Compound  Space group  System  Theory  Calculated smallest direct gap [eV]  lab value
GaAlSe₂  No. 187  lattice parameters set to GaAlTe₂ values  DD-RSH-CAM  1.444  -
CdHe2TiF6  Fm-3m  -  DFT-PBEsol  4.893  -
scheelite-type scandium orthovanadate  -  biaxial ε∥ = -2%, (110) plane  DFT (r2SCAN)  2.530  unstrained ScVO4 (I41/amd): optical gap 3.49 eV (77 K, lowest band of the luminescence excitation spectrum)
Tl₂PdCl₃Br  No. 38  -  hybrid DFT (HSE06)  2.652  -
BeZnSn₂As₄  No. 82  -  AK13  1.134  -
zinc silicon nitride (ZnSiN₂)  No. 160  under biaxial strain of -1.5% in the (101̄0) plane, other dimensions fixed  r²SCAN+rVV10  1.267  -
Be₂CdZn₂S₅  No. 160  biaxial ε∥ = +3%, (112̄0) plane  M06-SX  2.957  -
AlBN₂  No. 7  +1% axial strain in the [001] direction  GW (G₀W₀@HSE06)  5.004  -
AgAlTe2  I-42d  -0.8% biaxial strain in the (110) plane  hybrid DFT (HSE06)  2.087  unstrained AgAlTe2 (I-42d): band gap 2.27 eV
KLiMgTe₂  No. 119  -  hybrid DFT (HSE06)  3.164  -
RbClF  No. 139  lattice parameters set to CsClF values  hybrid DFT (HSE06)  4.585  -
Cd3ZnS2Te2  P3m1  at 4.5 GPa  LAK  0.827  -
Cs2HgClBr3  Immm  +1% biaxial strain in the (100) plane, other dimensions held  DD-r²SCANH  4.364  -
Cs₂H₂S  No. 139  lattice parameters set to Rb₂H₂S values  DFT-PBEsol  2.854  -
Cd6ZnS7  R3m  -  r²SCAN0  3.175  -
chalcopyrite copper aluminum sulfide  -  biaxial ε∥ = -1.5%, (110) plane  DFT (r2SCAN)  2.165  unstrained CuAlS2 (chalcopyrite, I-42d): band gap 3.49 eV (300 K, direct, electroreflectance)
scandium sesquisulfide (Sc₂S₃)  No. 148  -  DFT-PBEsol  1.627  Sc2S3 (Fddd): optical gap 2.53 eV (at an unstated temperature, by diffuse reflectance, on a powder)
h-BN  P63/mmc  +2.4% uniaxial strain along [1-100]  GW (G₀W₀@HSE06)  6.756  BN (hexagonal (layered), P63/mmc): smallest direct gap 6.42 eV (film, 300 K, photocurrent excitation spectroscopy)
SrPdO₃  No. 12  under biaxial strain of +2% in the (010) plane, other dimensions fixed  B3PW91  3.553  -
SrPb5Se6  C2/m  -  r²SCAN+SOC  0.693  -
litharge (lead monoxide)  -  -  evGW0@r²SCAN  2.677  smallest direct gap 2.84 eV (300 K, optical absorption)
NaLi2Zr3Rh3Sn3  Imm2  -  hybrid DFT (HSE06)  1.756  -
RbKNaAs  No. 216  lattice parameters set to RbKNaSb values  PBE0  1.217  -
Al₄BP₅  No. 160  -  DD-PBE0  1.864  -